Calculations on HfTa4C5 in C2/m with PET-OMAD-S (machine-learned potential) yield a bulk modulus of 291 GPa.
Calculations on monoclinic BaBiO3 in C2/m (+0.5% biaxial strain in the (001) plane) with r²SCAN yield a volume of 16.7 Å³ per atom. Measurements on unstrained BaBiO3 (C2/m) find a volume of 16.51 Å³/atom (diffraction).
Calculations on Fe4Sr4O11 in Cmmm (-3% uniaxial strain along [001]) with rev-vdW-DF2+U yield a magnetic moment of 0.95 μB per atom.
With PBEsol, we obtain for TiZrBa2O6 in Pmm2 (-0.8% uniaxial strain along [100]) a calculated band gap of 2.33 eV. Measurements on unstrained TiZrBa2O6 (alloy, Pm-3m) find a band gap of 3.3 eV (diffuse reflectance).
Calculations on niobium pentoxide (Nb2O5) in Pmmn with SevenNet-l3i5 (machine-learned potential) yield a volume of 14.7 Å³ per atom. Measurements on Nb2O5 (C2/c) find a volume of 11.91 Å³/atom (diffraction).
Calculations on cubic PbTiO3 in Pm-3m with LDA yield an elastic constant C44 of 103.3 GPa, a Poisson's ratio (Hill average) of 0.283, a longitudinal speed of sound in a polycrystal of 6.352 km/s, a transverse speed of sound in a polycrystal of 3.497 km/s and an elastic Debye temperature of 510.4 K. In experiments on it, the C44 is 62 GPa (cubic paraelectric, 783 K). In experiments on PbTiO3 (perovskite, P4mm), the Poisson's ratio is 0.2 (ceramic, approximate). In experiments on PbTiO3 (P4mm), the Debye temperature is 337 K (polycrystal, calorimetric, specific heat).
With MACE-MPA-0 (machine-learned potential), we obtain for ZnPdNi3Co3 in P4mm a shear modulus (Hill average) of 86.50 GPa, a Young's modulus (Hill average) of 225.3 GPa, an elastic constant C11 of 321.4 GPa, an elastic constant C12 of 86.23 GPa, an elastic constant C13 of 161.4 GPa and an elastic constant C33 of 249.5 GPa.
Calculations on Ga2S2Te in I41md with PBEsol yield an electron effective mass of 0.38 electron masses.
Calculations on LiKBrI in R3m (at 1.5 GPa) with PBE yield an electron effective mass of 0.36 electron masses.
With PBE+D4, we obtain for CaBa2B2O6 in C2/m (-2% biaxial strain in the (001) plane) a calculated band gap of 4.21 eV.
With HSE06, we obtain for naquite (iron monosilicide) (+0.5% biaxial strain in the (111) plane) (remark: doubtful: the k-points may have missed a band edge, or a crossing of bands) a calculated smallest direct gap of 1.452 eV. As measured, unstrained FeSi (cubic FeSi (B20), P213) has a smallest direct gap of 0.07 eV (single crystal, 7 K, spectroscopic ellipsometry).
With rVV10, we obtain for tungstenite (tungsten disulfide) in P63/mmc an electron effective mass of 0.56 electron masses.
Calculations on Sc5InN6 in P-6m2 with PBEsol yield a calculated smallest direct gap of 1.372 eV.
With CHGNet 0.3.0 (machine-learned potential), we obtain for a sheet of Nb2SSe3 a mean in-plane Young's modulus of the sheet of 33.13 N/m.
With rev-vdW-DF2, we obtain for NbPb2AlO6 in Amm2 (Amm2 order with 67% unlike pairs) a hole mass (harmonic mean over directions) of 0.563 m_e.
Calculations on ordered Ta0.2Nb0.8P in P-6m2 (-1% biaxial strain in the (0001) plane) with PBEsol yield an energy relative to the unstrained cell of 3.316 meV/atom and a mean in-plane stress, positive in tension of -3.262 GPa.